BaCaTi₂O₆ [P4mm], at the lattice parameters of BaSrTi₂O₆ by DFT (PBE) => mean distance to the nearest neighbour 2.059 Å, mean distance from the Ca site to its 12 nearest neighbours 2.790 Å
PtAgCuAl [Pmmm] by EAM (force field) (remark: doubtful: it relaxed to a cell whose proportions differ from the given one's by over 8%) => volume 14.6 Å³/atom
Hf2ZrTiO8 [P-42m], -1% biaxial strain in the (001) plane by DFT-LDA => volume 10.2 Å³/atom
BaSrTiSnO₆ [F4̄3m], -4.5% (001) biaxial strain by GW (G0W0 from PBE) => calculated smallest direct gap 5.294 eV
Cd₅ZnSSe₅ [Pm] by Stillinger-Weber (force field) => volume 26.3 Å³/atom
AuAg₂In₂ [Aea2] by DFT (PBEsol) => volume 20.6 Å³/atom
HfTi2ZrSi4 [Pmmm] by DFT (PBE) => formation energy -0.49 eV/atom
CrNbO₄ [Cmmm], at the lattice parameters of VNbO₄ by DFT (PBE) => mean distance to the nearest neighbour 1.996 Å, mean distance from the Cr site to its 6 nearest neighbours 2.002 Å
In3Mn2FeO9 [Cmc21] by PBE+U => lattice constant a 10.27 Å, lattice constant b 5.926 Å, lattice constant c 12.02 Å
WSTe, sheet by r2SCAN meta-GGA (remark: doubtful) => ionization potential 3.86 eV
IrCoSi₂ [P2₁], [001] axis strained uniaxially by +1.2% by MACE-MPA-0 (machine-learned potential) => energy relative to the unstrained cell 1.026 meV/atom, uniaxial stress, positive in tension 2.229 GPa
Zn₂SnO₄ [Pbam], -0.5% (001) biaxial strain by r2SCAN meta-GGA => longest distance from O to its first shell of neighbours 2.133 Å, strain normal to the (001) plane 0.410 %
Al₄Te₂SeS [P3m1], +1.6% (0001) biaxial strain by PBE+D3(BJ) => strain normal to the (0001) plane -1.176 %
ScPb₂TaO₆ [Amm2] by MACE-MPA-0 (machine-learned potential) (remark: without LO-TO splitting) => highest zone-center phonon 710 cm-1 [expt.: ScPb2TaO6 (Fm-3m): highest zone-centre phonon = 830 cm⁻¹ (Raman scattering)]
Cd4Hg2SeTe5 [P3m1], +2.4% biaxial strain in the (0001) plane by DFT (PBEsol) => energy relative to the unstrained cell 8.090 meV/atom, mean in-plane stress, positive in tension 1.657 GPa
NbMoIr3Co3 [Pm] by DFT (PBE) => density of states within about 0.2 eV of the Fermi level 0.721 states/eV per atom, spin polarisation near the Fermi level 13.15 %, largest spin moment on one atom 0.662 μB
VNb₂WC₄ [Pmm2] by MACE-MPA-0 (machine-learned potential) => bulk modulus 339 GPa
GeSe, two-dimensional structure, strained -1% along both in-plane axes by PET-OMat-S (machine-learned potential) => energy relative to the unstrained cell 1.573 meV/atom, mean in-plane stress, positive in tension -0.441 N/m
GaP [P6₃mc], at the lattice parameters of GaAs by DFT (PBEsol) => mean distance to the nearest neighbour 2.446 Å, mean distance from the P site to its 4 nearest neighbours 2.451 Å
BaGaBO₃H₂ [P6₃/m] by DFT (PBEsol) => electron effective mass 0.64 m_e
Cu₂ScAlO₄ [P3̄m1] by PBE+U => volume 11.7 Å³/atom
HgCoV₃O₁₀ [C2/m] by PBE+U => largest spin moment on one atom 3.010 μB
ZrHf7Si8 [Pmmm] by r2SCAN meta-GGA => volume 17.6 Å³/atom
VSi [Amm2], -0.5% uniaxial strain along [001] by DFT (PBEsol) => density of states within about 0.2 eV of the Fermi level 0.546 states/eV per atom, mean Fermi velocity 4.455 10⁵ m/s